Computed values

In2ZnGeN4 [Pm] was studied in r²SCAN, where its formation enthalpy equals -0.10 eV/atom. SrIn2P2 [R-3m] was studied in DFT-LDA (remark: doubtful: the gap is so narrow that the bands may be inverted), where its hole conductivity effective mass (directional harmonic mean) equals 0.072 mₑ. Within DFT-LDA, KBeSb [P-6m2] is found to have an effective mass of electrons of 0.43 mₑ. Within r2SCAN+rVV10, ScZrRuCu [P4mm] is found to have a DOS within ~0.2 eV of E_F of 0.686 states/eV per atom, a Drude plasma energy ħω_p averaged over directions of 4.845 eV, an in-plane Drude plasma frequency of 4.646 eV, an unscreened plasma frequency along c of 5.220 eV, a directionally averaged resistivity–mean free path product of 10.32 10⁻¹⁶ Ω m² and a basal-plane ρλ of 10.97 10⁻¹⁶ Ω m². Mg2AgInSe4 [I-42m] (at 4 GPa) was studied in HSE, where its calculated minimum vertical band gap equals 2.403 eV. Mg6LaHf [P4/mmm] was studied in PET-OMat-S (machine-learned potential), where its V/N equals 24.1 Å³ per atom. 211 MAX phase V2AlC (biaxially strained by -0.5% in the (11-20) plane) was studied in GGA-PBEsol (remark: without LO-TO splitting), where its top zone-centre optical mode equals 732 cm⁻¹. Within HISS, Ge6SiC [P3m1] (biaxially strained by +0.75% in the (0001) plane) is found to have a DOS within ~0.2 eV of E_F of 0.045 states/eV per atom, an E_strain of 1.510 meV atom⁻¹ and an average in-plane stress (tensile positive) of 1.633 GPa. Si2CSn [Fmm2] (biaxially strained by +2.4% in the (001) plane) was studied in PET-MAD-S 1.6 (machine-learned potential), where its E_strain equals 13.29 meV atom⁻¹ and its average in-plane stress (tensile positive) equals 4.656 GPa. In experiments on unstrained ZrB2 (hexagonal, P6/mmm), the resistivity is 9.2 μΩ cm. Within GGA-PBEsol, AlB2-type ZrB2 (+1.5% shear deformation between [0001] and [1-100]) is found to have a ρ(300 K) of 4.8 μΩ cm. rock-salt NbC [Fm-3m] (+2.25% uniaxial strain along [111], other dimensions held) was studied in HSE, where its lowest zone-centre optic mode frequency (negative when imaginary) equals 518.8 cm⁻¹. Within SOGGA11, Sr2AuP [Fm-3m] is found to have a formation enthalpy of -0.83 eV/atom. Within GGA-PBEsol, InGa2AsP2 [I-4m2] (remark: without LO-TO splitting) is found to have a top zone-centre optical mode of 347 cm⁻¹. Within GGA-PBEsol, FeCd2 [Cmcm] is found to have a DOS within ~0.2 eV of E_F of 0.517 states/eV per atom, a spin polarization near E_F of -38.50 % and a largest on-site spin moment of 2.576 Bohr magnetons. ZnAlBO4 [I-4] was studied in SevenNet-0 (machine-learned potential), where its incompressibility equals 138 GPa. Within GGA-PBEsol, In3Al2N4As [R3m] (-1% biaxial strain in the (10-10) plane) is found to have a DOS within ~0.2 eV of E_F of 0.053 states/eV per atom, an E_strain of 2.203 meV atom⁻¹ and an average in-plane stress (tensile positive) of -2.257 GPa. C6H4ClNO2 [P1] (at 1 GPa) was studied in r2SCAN+rVV10, where its calculated band gap E_g equals 3.30 eV. Within GGA-PBEsol, BeZn2S2Se [I-4m2] is found to have an elastic Debye temperature θ_D of 376.7 K. Ta3TeS [Cmcm] was studied in vdW-DF-cx (remark: doubtful: it includes the strain energy of another functional's geometry), where its ΔH_mix relative to Ta3Te2 (I4/mmm) and Ta3S2 (I4/mmm) equals -7.658 meV atom⁻¹. In experiments on unstrained As2Te3 (C2/m), the volume is 28.45 Å³/atom (diffraction). Within r2SCAN+rVV10, β-As2Te3 [R-3m] (-1.6% biaxial strain in the (0001) plane) is found to have a V/N of 27.9 Å³ per atom. GaAl5PAs5 [P3m1] (biaxially strained by -2.4% in the (0001) plane) was studied in GFN1-xTB (tight binding), where its E_strain equals 11.97 meV atom⁻¹ and its average in-plane stress (tensile positive) equals -3.791 GPa. Within DFT-LDA, CsSnCl3 [I4/mcm] is found to have a formation enthalpy of -1.62 eV/atom. LiRu2B2 [P4/mbm] was studied in AM05, where its formation enthalpy equals -0.34 eV/atom. Sr2NiAu3Zn4 [Amm2] was studied in HSE, where its DOS within ~0.4 eV of E_F equals 0.385 states/eV per atom, its largest normal-mode wavenumber at the simulation cell's Brillouin-zone center equals 212.9 cm⁻¹ and its ΔH_mix relative to SrAu2Zn2 (I4/mmm) and SrNi2Zn2 (I4/mmm) equals -6.599 meV atom⁻¹. Sr2Hf3S8 [C2/m] was studied in r²SCAN, where its avg. distance from Sr to its 6 NNs equals 2.973 Å. Within HSEsol, LaAu2Si2 [I4/mmm] is found to have a lowest zone-centre optic mode frequency (negative when imaginary) of 66.99 cm⁻¹. Mn3Co4Ge [I4/mmm] was studied in HISS, where its DOS within ~0.2 eV of E_F equals 0.301 states/eV per atom, its spin polarization near E_F equals -27.74 % and its largest on-site spin moment equals 4.281 Bohr magnetons. ordered Ga0.5Al0.5Te [P-6m2] was studied in HSE06+D3, where its V/N equals 31.3 Å³ per atom. Within GGA-PBEsol, Hg2AlGa3Se4 [Cm] is found to have a formation enthalpy of -0.42 eV/atom. SrSnF6 [Fm-3m] was studied in r²SCAN (remark: without LO-TO splitting), where its top zone-centre optical mode equals 615 cm⁻¹. In3Ga2B2Bi7 [R3m] was studied in r2SCAN+SOC, where its DOS within ~0.4 eV of E_F equals 0.188 states/eV per atom. In2SbGaAlAs5 [Cm] (+4.5% uniaxial strain along [001]) was studied in r²SCAN, where its lowest zone-centre optic mode frequency (negative when imaginary) equals 42.42 cm⁻¹.